First-principles data

## SiCl3 (C2/m)
r²SCAN+rVV10 results
atomic volume: 28.2 Å^3/atom

## lithium beryllium phosphide LiBeP (P4/nmm)
DFT (r2SCAN) results
atomic volume: 13.0 Å^3/atom
experiment: volume = 13.15 Å³/atom (diffraction)

## MnSe3O9 (Cc)
r²SCAN+U results
atomic volume: 15.8 Å^3/atom

## (H3O)2ZrF6 (C2/c)
r²SCAN+rVV10 results
atomic volume: 9.0 Å^3/atom